DFT results

When NbSe7TeW3 (P3m1) is calculated with rVV10, the C33 is 56.26 GPa, the C44 is 12.60 GPa and the isotropic Poisson ratio (VRH) is 0.272.
When VMn2Si (P4/mmm) (+3% biaxial strain in the (001) plane) is calculated with CHGNet 0.3.0 (machine-learned potential), the strain energy per atom is 6.220 meV per atom and the direction-averaged in-plane stress σ_ip (positive for tension) is 3.365 GPa.
We ran MACE-MPA-0 (machine-learned potential) on Al3Fe2 (I4/mmm) and found that its C44 is 136.5 GPa, its isotropic Poisson ratio (VRH) is 0.231, its aggregate compressional wave velocity V_P is 7.300 km/s, its transverse elastic wave velocity in the polycrystal is 4.319 km/s and its Debye temperature (elastic) is 618.9 K.
We ran MACE-MPA-0 (machine-learned potential) on C3Ge3Si4Sn2 (Pmm2) (-1% biaxial strain in the (010) plane) and found that its strain energy per atom is 1.743 meV per atom and its direction-averaged in-plane stress σ_ip (positive for tension) is -1.579 GPa.
When Rb2Sb2Si (Ibam) (+0.5% biaxial strain in the (010) plane) is calculated with MACE-MPA-0 (machine-learned potential), the strain energy per atom is 0.240 meV per atom and the direction-averaged in-plane stress σ_ip (positive for tension) is 0.190 GPa.
We ran r2SCAN+SOC on Pd5Ti3 (P4/mmm) (at 10 GPa) and found that its average volume per atom is 14.6 Å³/atom.
When Al5As2GaP4 (Cm) (+1% biaxial strain in the (001) plane) is calculated with LDA, the orientationally averaged effective hole mass (harmonic average) is 0.333 m_0, the strain energy per atom is 1.951 meV per atom and the direction-averaged in-plane stress σ_ip (positive for tension) is 1.489 GPa.
When MnO8V3Zn2 (R-3m) (-1.5% biaxial strain in the (0001) plane) is calculated with MACE-MPA-0 (machine-learned potential), the strain energy per atom is 4.138 meV per atom and the direction-averaged in-plane stress σ_ip (positive for tension) is -3.968 GPa.
When HgMg2Te3 (Imm2) is calculated with SG4, the orientationally averaged effective hole mass (harmonic average) is 0.294 m_0, the Hill-averaged shear modulus G_H is 11.71 GPa, the polycrystalline Young's modulus (Hill) is 31.84 GPa, the isotropic Poisson ratio (VRH) is 0.360 and the aggregate compressional wave velocity V_P is 3.206 km/s.
When CoPt3Sc4 (Pmm2) is calculated with MACE-MPA-0 (machine-learned potential) (remark: doubtful: it relaxed to a cell whose proportions differ from the given one's by over 8%), the Hill-averaged shear modulus G_H is 24.13 GPa, the polycrystalline Young's modulus (Hill) is 66.80 GPa, the isotropic Poisson ratio (VRH) is 0.385, the aggregate compressional wave velocity V_P is 3.728 km/s, the transverse elastic wave velocity in the polycrystal is 1.615 km/s and the Debye temperature (elastic) is 205.4 K.
We ran MACE-MPA-0 (machine-learned potential) on Mn7Ru (I4/mmm) (remark: not the ground state) and found that its lowest zone-centre optic mode frequency (negative when imaginary) is 90.19 cm⁻¹.
Experiment gives unstrained CoGeMn2 (F-43m) a saturation moment per atom of 0.7475 μB (polycrystal, 5 K, SQUID). When CoGeMn2 (P4/mmm) (+3% biaxial strain in the (001) plane, other dimensions held) is calculated with PBEsol, the net magnetic moment μ is 1.37 μB/atom.
We ran PBEsol on MnFe3PtCo (Pmm2) (remark: doubtful) and found that its lowest zone-centre optic mode frequency (negative when imaginary) is 86.83 cm⁻¹.
We ran r²SCAN on Al6P4SbAs (C222) and found that its orientationally averaged effective hole mass (harmonic average) is 0.319 m_0, its Hill-averaged shear modulus G_H is 46.30 GPa, its polycrystalline Young's modulus (Hill) is 116.6 GPa, its isotropic Poisson ratio (VRH) is 0.259 and its estimated Vickers hardness (empirical correlation) is 6.991 GPa.
When As2Ca3Lu3PS3 (Cm) is calculated with r2SCAN+D3(BJ) (remark: doubtful), the conduction-band effective mass is 0.28 m_0.
When AsAuZn (P4/nmm) is calculated with HSE06 (remark: doubtful: it includes the strain energy of another functional's geometry), the ΔE relative to the F-43m configuration is 78.78 meV per atom.
When CuPd2Sn (P4/mmm) is calculated with r²SCAN, the C13 is 138.9 GPa, the C33 is 205.2 GPa, the C44 is 62.58 GPa, the isotropic Poisson ratio (VRH) is 0.356, the aggregate compressional wave velocity V_P is 4.590 km/s and the transverse elastic wave velocity in the polycrystal is 2.169 km/s.
We ran r²SCAN on Mg2Se5SnSr2 (I4mm) and found that its orientationally averaged effective hole mass (harmonic average) is 0.194 m_0.
We ran PBEsol on Cl2FSn (I4/mmm) (at 6 GPa) and found that its average volume per atom is 25.8 Å³/atom.
When GeSeZn (P3m1) is calculated with OFR2, the density of states within about 0.2 eV of the Fermi energy is 0.324 states/eV per atom and the mean Fermi velocity ⟨v_F⟩ is 8.141 10⁵ m/s.
When Co12W (Im-3) is calculated with PBEsol, the net magnetic moment μ is 1.26 μB/atom.
We ran rVV10 on C10H10F6BrN2P (C2/m) (remark: doubtful) and found that its conduction-band effective mass is 3.31 m_0.
We ran WC on BaBiBrCa (R-3m) (-4.5% uniaxial strain along [1-100], other dimensions held) and found that its orientationally averaged effective hole mass (harmonic average) is 1.080 m_0.
We ran r²SCAN on Cd2MgTe4Zn (R3m) and found that its conduction-band effective mass is 0.13 m_0.